r2SCANh predicts that UAs2 (P4/nmm, No. 129) has a spin moment at the U site of 2.03 μ_B. As measured, UAs2 (P4/nmm) has an ordered moment of 1.61 μB (for U).

PBE0 gives rock-salt NaF a ΔE_f of -2.8 eV per atom. In experiments on NaF (Fm-3m), the formation enthalpy is -576.6 kJ/mol (villiaumite).

RPBE predicts that EuLi2GeS4 (I-42m, No. 121) has a ΔE_f of -1.2 eV per atom.

BEEF-vdW predicts that 211 MAX phase AlTi2C has a unit-cell edge length a of 3.063 Å and a length of lattice vector c of 13.720 Å. As measured, it has a = 3.04, c = 13.6 Å (MAX phase).

HSE06+D3 predicts that Fe2Ge3 (P-4c2, No. 116) has a net spin moment of 0.0 μB per atom.

revPBE gives CdEuGeSe4 (Ama2, No. 40) (remark: in its own antiferromagnetic order) a net spin moment of 0.0 μB per atom.

r2SCAN0 predicts that cubic Laves phase Al2La (Fd-3m, No. 227) has a ΔE_f of -0.6 eV per atom. In the lab, it shows a formation enthalpy of -151 kJ/mol (cubic, 298 K).

HSE06, corrected for spin-orbit coupling gives HfPtSn (F-43m) a ΔE_f of -1.2 eV per atom.

DFT-PBE gives BaCu2GeS4 (P3121) an average volume per atom of 22 Å³/atom. When BaCu2GeS4 (P31) is measured, the volume is 21.65 Å³/atom (diffraction).

HSEsol gives MgZn2-type Fe2Sc an average volume per atom of 15 Å³/atom. Experiment gives Fe2Sc (Fd-3m) a volume of 14.53 Å³/atom (diffraction).

revPBE predicts that K2CuIn3Se6 (C2/c) has a unit-cell edge length a of 11.839 Å, a lattice parameter b of 11.870 Å, a length of lattice vector c of 22.195 Å and a beta of 97.83 °.

SCAN gives KAl3S2O14H6 (R-3m, No. 166) a shear modulus (isotropic average) of 54.1 GPa, an isotropic modulus of elasticity E of 129 GPa, a Poisson's ratio (polycrystalline average) of 0.190, an elastic stiffness coefficient c11 of 195 GPa, an elastic stiffness coefficient c12 of 52.9 GPa and an elastic stiffness coefficient c13 of 28.8 GPa.

PBEsol-1/2 predicts that forsterite (Mg2SiO4) (based on the r2SCAN crystal structure) has a calculated minimum vertical gap between the valence and conduction bands of 7.57 eV. Measurements on Mg2SiO4 (Pnma) find a band gap of 8.7 eV (forsterite, 300 K, normal-incidence specular reflectance).

r2SCAN0 gives hexagonal AlYO3 a calculated bandgap energy of 6.6 eV.

BEEF-vdW, with its ensemble's spread gives Al6BeO10 (P2_1/c, No. 14) a ΔE_f of -3.0 eV per atom. Measurements on Al6BeO10 (phase not stated) find a formation enthalpy of -1342.6 kcal/mol (298 K).

DFT-HSE06 predicts that CdTm2S4 (Fd-3m, No. 227) has an average volume per atom of 25 Å³/atom.